First-principles data

DFT (PBE) gives the AlAg2Mg (110) surface (#225) (6.9 Å thick) a WF of 4.25 eV.
DFT-LDA gives the (001) surface of iron monoboride (FeB) (#62) (5.9 Å thick) a WF of 5.12 eV. Experimentally, FeB (Pnma) has a work function of 3.6 eV.
vdW-DF-cx predicts that the SnSi2 (110) surface (#139) (7.1 Å thick) has a WF of 3.84 eV.
DFT (PBE) gives a slab model of the (001) surface of titanium carbide (TiC) (with a thickness of about 9 Å) a WF of 4.45 eV.
DFT (r2SCAN) predicts that the (100) surface of WAs2 (C2/m) (16.0 Å film) has a WF of 4.73 eV.
DFT (PBE) predicts that the L1₀-ordered AgAu (110) surface (6.2 Å thick) has a WF of 4.72 eV.
DFT (r2SCAN) predicts that a sheet of MoWTe4 has a WF of 4.62 eV.
DFT (PBEsol) gives the (11-20) surface of MnTe (P63/mmc) (4.1 Å film) (remark: not the ground state) a WF of 4.72 eV. When MnTe (P63mc) is measured, the work function is 4.2 eV (film, UPS).
optB88-vdW predicts that the (010) surface of W4Mo (Fmmm) (4.5 Å film) has a WF of 4.37 eV.
DFT (r2SCAN) gives the (110) surface of NiCuZn2 (Pmmm) (8.3 Å film) a WF of 4.80 eV.
PBE+D4 predicts that the AlCu2Ag2 (110) surface (#107) (6.3 Å thick) has a WF of 4.57 eV.
DFT (PBE) predicts that the L10 PtNi (101) surface (#123) (8.7 Å thick) has a WF of 5.30 eV.
DFT (PBEsol) gives the (010) surface of CoPtSi2 (Pmc21) (17.7 Å film) a WF of 4.79 eV.
DFT-LDA gives a nanosheet of CdI2-type iron(II) bromide (#164) (5 layers thick) a WF of 5.07 eV.
r2SCAN+rVV10 predicts that a sheet of TaMoSe4 (Cm) (2 layers) has a WF of 5.66 eV.
DFT (PBEsol) predicts that the NiCoSi4 (101) surface (#123) (12.3 Å thick) has a WF of 4.94 eV.
optB86b-vdW gives the (10-10) surface of hcp Sr (P63/mmc) (14.5 Å film) a WF of 2.70 eV. In the lab, Sr (Fm-3m) shows a work function of 2.7 eV (photoelectric).
rev-vdW-DF2 predicts that a nanosheet of WNbS4 (#8) (2 layers thick) has a WF of 6.12 eV.
DFT (r2SCAN) predicts that the NiRhAs (100) surface (#129) (12.4 Å thick) has a WF of 4.88 eV.
DFT (PBE) predicts that the (11-20) surface of GeC (R-3m) (9.8 Å film) has a WF of 4.50 eV.
DFT (PBEsol) predicts that the (001) surface of aluminum (Al) (16.1 Å thick) has a WF of 4.21 eV. When it is measured, the work function is 4.41 eV (fcc, (001) face).
DFT (PBEsol) predicts that the MoTaC2 (100) surface (#44) (4.4 Å thick) has a WF of 4.15 eV.
DFT (PBEsol) predicts that the hR3-calcium disilicide (10-11) surface (12.9 Å thick) has a WF of 3.97 eV.
DFT (r2SCAN) gives a (001) film of Sn (about 9 Å thick, with Si for the outermost Sn) (remark: doubtful) a WF of 4.16 eV.
DFT (PBE) predicts that the (11-20) surface of FeNi (R-3m) (5.0 Å film) has a WF of 4.28 eV.
PBE+D3(BJ) gives a sheet of LiTa2S4 (P-3m1) (2 layers) a WF of 5.78 eV.
DFT (PBEsol) gives the (010) surface of Ni2GeSi (Pmn21) (16.0 Å film) a WF of 4.71 eV.
rev-vdW-DF2 predicts that the AuLiO (100) surface (#139) (13.8 Å thick) has a WF of 6.13 eV.
revPBE gives the NaCl-type lanthanum arsenide (001) surface (15.3 Å thick) a WF of 3.49 eV.
DFT (PBEsol) gives the WHfC (11-20) surface (#156) (4.6 Å thick) a WF of 3.59 eV.
DFT (PBEsol) predicts that the SnCa3H2 (110) surface (#63) (6.9 Å thick) has a WF of 2.90 eV.
DFT-LDA predicts that the MoW2 (010) surface (#69) (8.9 Å thick) has a WF of 4.75 eV.